Within PBEsol, the trigonal AlGaSb2 (11-20) surface (P3m1, trigonal) (11.0 Å thick) is found to have an ionization energy of 4.9 eV.

Within PBE0@PBE, the trigonal ZnCdSe2 (11-20) surface (P3m1, trigonal) (6.3 Å thick) is found to have a calculated band gap of 3.4 eV. In experiments on bulk ZnCdSe2 (alloy, F-43m), the band gap is 2.1 eV (experimental value quoted from Adachi's 2009 compilation).

L12 Fe3Ge was studied in PBEsol, where its magnetic moment equals 1.6 μB per atom. In the lab, it shows a saturation moment per atom of 1.65 μB (cubic).

I substituting for Te (I_Te) (site 4 of 4) in triclinic Sb6S2Se3Te4 (P1, triclinic) (1 out of 8) was studied in PBE+D3(BJ), where its length of lattice vector a equals 4.124 Å, its lattice parameter b equals 9.937 Å, its lattice constant c equals 10.82 Å, its average distance from the impurity site to the 6 nearest atoms equals 3.207 Å and its atomic volume change ΔΩ/Ω0 equals 1.179 %.

The (11-20) surface of WN (P63mc) (8.7 Å film) was studied in PBE (remark: doubtful: it includes the strain energy of another functional's geometry), where its surface energy γ equals 1.4 J/m2.

A neutral Al-site vacancy (V_Al) (site 3 of 3) in monoclinic InAl5N6 (P2/m, monoclinic) (supercell size: 24 atoms) was studied in LAK (remark: doubtful), where its cell spin magnetic moment equals 3 Bohr magnetons.

awaruite (Ni3Fe) was studied in PBEsol (remark: doubtful: the cell and its end members may not have kept one structure), where its alloy formation energy referenced to the Fm-3m phases of nickel and iron equals -96.08 meV/atom.

the orthorhombic Ga5As2Sb3 (100) surface (Imm2, orthorhombic) (6.3 Å thick) was studied in PBEsol, where its ionization energy equals 4.8 eV.

tetragonal Al2NiCo (P4/mmm, tetragonal) was studied in LDA (remark: doubtful), where its bulk elastic modulus equals 196 GPa.

the orthorhombic RuSeTe (100) surface (Pmn21, orthorhombic) (7.9 Å thick) was studied in PET-OMAD-S (machine-learned potential), where its surface energy γ equals 1.2 J/m2.

Within WC, trigonal SiAl2 (P-3m1, trigonal) is found to have a D(E) averaged from about 0.4 eV below to about 0.4 eV above EF of 0.426 states/eV per atom.

the B1 barium sulfide (110) surface (9.1 Å thick) was studied in HSE06, where its calculated direct gap Eg,dir equals 3.089 eV. Experimentally, bulk BaS (NaCl structure, Fm-3m) has a smallest direct gap of 3.94 eV (2 K, at X).

Within r2SCAN, a neutral Mo vacancy (site 2 of 4) in W3Mo5 (Pmmm) (32-atom cell) is found to have a D(E) averaged from about 0.4 eV below to about 0.4 eV above EF of 0.539 states/eV per atom.

Within PBEsol, the orthorhombic Pd2GeSi (100) surface (Pmn21, orthorhombic) (3.4 Å thick) is found to have a calculated band gap of 0.0 eV.

the rhombohedral NaNCO (11-20) surface (R3m, rhombohedral) (3.5 Å thick) was studied in LAK, where its electron affinity (EA) equals 1.5 eV.

rhombohedral Ga5PAs2Sb2 (R3m, rhombohedral) was studied in PBEsol, where its formation energy equals -0.2 eV atom⁻¹.

Within r2SCAN, the FeSi-type rhodium germanide (001) surface (9.7 Å thick) is found to have a vacuum work function of 4.5 eV.

The (100) surface of Ru2CoCuAl2 (Cmmm) (6.2 Å film) was studied in PBE, where its average nearest-neighbor distance equals 2.508 Å, its slab thickness between the outermost nuclei equals 4.174 Å and its shortest nearest-neighbor distance equals 2.445 Å.

the orthorhombic W2VSi6 (001) surface (Immm, orthorhombic) (4.8 Å thick) was studied in PBEsol, where its vacuum work function equals 5.0 eV.

Within PBE, a neutral O-site vacancy (V_O) (site 4 of 4) in monoclinic NbTaLu2O8 (P2, monoclinic) (supercell size: 24 atoms) is found to have a displacement d_max of the most displaced host atom of 0.209 Å.

Within PBE, the (100) surface of MgNiF4 (Cmmm) (9.9 Å film) is found to have a maximum local spin moment of 1.665 Bohr magnetons.

triclinic Ti2ZrHfN4O2 (P1, triclinic) was studied in PBE, where its D_calc equals 6.407 g/cc, its average nearest-neighbor distance equals 1.964 Å, its length of lattice vector a equals 5.261 Å, its lattice parameter b equals 5.293 Å, its lattice constant c equals 5.666 Å and its mean bond length at the Zr site for 6-fold coordination equals 2.204 Å.

A thin (001)-oriented layer of molybdenum (~11 Å thick, outermost Mo replaced by Ta) was studied in PBEsol, where its D(E) averaged from about 0.2 eV below to about 0.2 eV above EF equals 0.972 states/eV per atom.

Within PBE, the orthorhombic MoHfSi (001) surface (Pnma, orthorhombic) (4.1 Å thick) is found to have a vacuum work function of 4.3 eV.

Within LDA, an atomically thin sheet of monoclinic Zr2Se3S (Cm, monoclinic) (2 monolayers) is found to have an electron affinity (EA) of 5.6 eV.

Within PBE, orthorhombic SnCuAg2 (Pmn21, orthorhombic) is found to have a D(E) averaged from about 0.2 eV below to about 0.2 eV above EF of 0.277 states/eV per atom.

cubic InAl3Sb4 (Pm-3m, cubic) was studied in r2SCAN+D4 (remark: doubtful), where its D(E) averaged from about 0.4 eV below to about 0.4 eV above EF equals 0.478 states/eV per atom.

Within LDA, the monoclinic NiFeS4 (110) surface (P2/m, monoclinic) (8.1 Å thick) (remark: doubtful) is found to have a vacuum work function of 5.0 eV.

A thin (001)-oriented layer of Cu3Ni2 (roughly 12 Å in thickness, a {110} face of the cubic parent, outermost copper substituted with silver) was studied in PBEsol, where its vacuum work function equals 4.6 eV.

An atomically thin sheet of monoclinic arsenic selenide (C2/m, monoclinic) (2 monolayers) was studied in PBEsol+D3, where its electron affinity (EA) equals 4.4 eV.

Within PET-MAD-S 1.6 (machine-learned potential), rhombohedral ZnPbS2 (R3m, rhombohedral) (remark: without LO-TO splitting) is found to have a maximum zone-center phonon frequency (no LO-TO splitting) of 314 1/cm.

Within PET-OMat-S (machine-learned potential), tetragonal MoGeSi (I4mm, tetragonal) is found to have an atomic volume of 14 Å^3/atom.